## Ga10La2Pt (#139)
MACE-MPA-0 (machine-learned potential) results
E_form: -0.58 eV per atom

## trirutile copper(II) tantalate
DFT-PBEsol results
volume per atom: 11.3 Å^3/atom

## IrMoNi (#11), (001) in-plane biaxial strain of -0.5%
DFT-HSE06 results
theoretical band gap: 0.00 eV

## CSi3Sn4 (#38), (001) in-plane biaxial strain of +1%
DFT-r2SCAN results
unit cell dimension a: 4.111 Å
b-axis lattice constant: 8.311 Å
c: 11.50 Å
volumetric mass density: 4.829 g/cm3
mean nearest-neighbour (NN) spacing: 2.329 Å
minimum distance from C to its nearest neighbors: 2.251 Å

## AgAsMnTe4Zn (#82), in the unit cell of AgLiMnAsTe4
DFT-PBEsol results
net magnetization: 0.62 μ_B/atom

## Al3S4 (C2/m)
DFT-r2SCAN results
E_form: -1.04 eV per atom

## CHf10Si6 (#162)
DFT-PBEsol results
density of states N(E) averaged over approximately EF ± 0.4 eV: 0.502 states/eV per atom

## Co5Ga4Al (P4/mmm)
DFT-PBEsol results
E_form: -0.39 eV per atom

## CrFe2Ta4Ti (#123), in the unit cell of Ta4TiNbFe2
rMS-RPBEl results
net magnetization: 0.11 μ_B/atom

## CrMoRu6 (#187), uniaxial ε_[11-20] = +3%, ε⊥ = 0
DFT-HSE06 results
theoretical band gap: 0.00 eV

## KNa2Au3AsP (Cm), Cm order
DFT-PBEsol results
E_form: -0.41 eV per atom

## PtS (P42/m), +1.5% shear strain between [100] and [001]
GFN1-xTB (tight binding) results
remark: doubtful
hole conductivity effective mass (directional harmonic mean): 0.746 m0

## antiperovskite AlNTi3, uniaxial ε_[001] = +3.6%, ε⊥ = 0
DFT-r2SCAN results
elastic strain energy: 7.450 meV/atom
longitudinal stress in uniaxial tension (+) or compression (−): 5.257 GPa

## Se4Zr5 (#87)
SevenNet-l3i5 (machine-learned potential) results
B0: 69 GPa

## rock salt gallium telluride (#225), uniaxial strain ∥ [110]: +1%
GW (G₀W₀@PBE) results
theoretical band gap: 0.00 eV
expt.: unstrained GaTe (layered, C2/m): band gap 1.66 eV (300 K)

## AsSbU (#129)
mBEEF results
density of states N(E) averaged over approximately EF ± 0.2 eV: 2.271 states/eV per atom
spin polarization near the Fermi level: 82.90 %
maximum atom-resolved spin moment: 1.684 μ_B

## MgCdHg2Se4 (Amm2)
DFT-PBEsol results
total-energy difference E − E(ordered I-42m): 0.136 meV/atom

## AuMn5Pt4 (#123)
r2SCAN+rVV10 results
remark: not the ground state
density of states N(E) averaged over approximately EF ± 0.2 eV: 0.299 states/eV per atom
maximum atom-resolved spin moment: 4.185 μ_B

## OScSi (#166)
evGW0@PBEsol results
theoretical minimum direct band gap: 1.552 eV
median photon energy of the optical transitions: 4.377 eV

## Co3RuNi4Si4 (Pm)
DFT-HSE06 results
theoretical band gap: 0.00 eV

## CdSSbSc (#160)
MACE-MPA-0 (machine-learned potential) results
minimum optical phonon frequency ω_min at the Γ point (imaginary modes negative): 30.78 cm^-1

## carbon dioxide (#136)
DFT (LDA) results
remark: without LO-TO splitting
top zone-centre optical mode: 2385 cm^-1
expt.: CO2 (alpha-CO2 (cubic), Pa-3): highest zone-centre phonon 2344 cm⁻¹ (film, 65 K, infrared transmission spectroscopy)

## C10H6O6 (#15), at a pressure of 6 GPa
rVV10 results
theoretical minimum direct band gap: 1.915 eV

## Al2Co3 (#166), uniaxial strain ∥ [0001]: -0.8%
DFT-r2SCAN results
net magnetization: 0.68 μ_B/atom